First-principles data

| crystal | space group | system | functional | calculated band gap [eV] | measured |
|---|---|---|---|---|---|
| Nb2Zr2CO3 | Cmmm | - | HSEsol | 0.00 | - |
| Ti2Ca3O7 | I4/mmm | on the lattice of Sr3Ti2O7 | mTASK | 2.97 | unstrained Ti2Ca3O7 (Cmc21): band gap 3.94 eV (single crystal, 300 K, optical absorption) |